Crystal  Space group  System  measured  Theory  Result
palladium copper germanide (Pd6Cu2Ge)  No. 189  (10-10) slab, 18.8-Å-thick slab  -  DFT-PBEsol  surface energy σ 1.64 J/m^2
Po3 Ra2 Sr1  No. 164  (10-10) slab, 8.7-Å-thick slab  -  TM  ionization potential 4.19 eV
Ir4Rh  I4/m  -  -  DFT-r2SCAN  a 6.063 Å; lattice constant c 3.834 Å; mass per unit volume 20.54 g/cm3; mean distance to the closest neighbouring atom 2.706 Å; minimum interatomic distance 2.704 Å
Sr2CaI6  -  S substituting for I (next to 2 Ca and 1 Sr) in a sheet, 1 in 18  -  DFT-r2SCAN  ionization potential 6.87 eV
wolframite-type magnesium molybdate  -  (010) slab, 5.7-Å-thick slab  MgMoO4 (C2/m): optical gap = 4.97 eV (the energy at which the edge's Urbach tails converge, from 100 to 500 K, by optical absorption, on a single crystal)  HISS  calculated smallest direct gap 5.522 eV
intermetallic MgAg3ZnGa  No. 11  (100) slab, 22.2-Å-thick slab  -  DFT-PBEsol  mean density of states in a window of roughly ±0.2 eV centred on EF 0.301 states/eV per atom
Ga3BN2P2  P3m1  (11-20) surface, 6.7 Å film  -  DFT-r2SCAN  calculated band gap Eg 1.52 eV
In2GaSb3  P3m1  Se substituting for Sb (site 4 of 6), 1 in 18  -  DFT-r2SCAN  a 4.518 Å; lattice constant c 22.40 Å; average of the 4 shortest interatomic distances from the doping site 2.739 Å; relative change in volume per atom -0.374 %
intermetallic TiBi2  No. 140  (101) slab, 6.7-Å-thick slab  -  MVS  calculated band gap Eg 0.00 eV
cadmium tin selenide (CdSn5Se6)  No. 12  neutral selenium on the tin site (site 3 of 3), 36 atoms/cell  -  DFT-r2SCAN  average outward relaxation of the first-neighbor shell around the defect 0.204 Å; maximum atomic displacement in the host lattice 1.017 Å
Zn2Si2PAs3  C2  Ge substituting for P, 1 in 4  -  r2SCAN+SOC  calculated maximum bandgap in the neighbourhood of the Fermi energy 1.125 eV; calculated E_gap (HOMO-LUMO) 0.000 eV
Ba1 Mg1 S4 Si1  No. 11  -  -  mBJ  calculated maximum bandgap in the neighbourhood of the Fermi energy 3.409 eV; calculated E_gap (HOMO-LUMO) 3.409 eV
hafnium titanium copper germanide (HfTiCu2Ge4)  No. 99  -  -  DFT-r2SCAN  a 3.724 Å; lattice constant c 8.936 Å
intermetallic MgCu5  No. 216  neutral magnesium on the copper site (6-fold site), 48 atoms/cell  -  r2SCAN+D4  mean density of states in a window of roughly ±0.4 eV centred on EF 0.345 states/eV per atom
β-MoB2  R-3m  W substituting for Mo, 1 in 8  -  BEEF-vdW  mean density of states in a window of roughly ±0.4 eV centred on EF 0.298 states/eV per atom
Na2Pd3O4  Immm  Fe substituting for Pd (site 2 of 2), 1 in 12  -  DFT-r2SCAN  total spin moment per cell 4 μB; highest spin moment of any atom 3.508 μB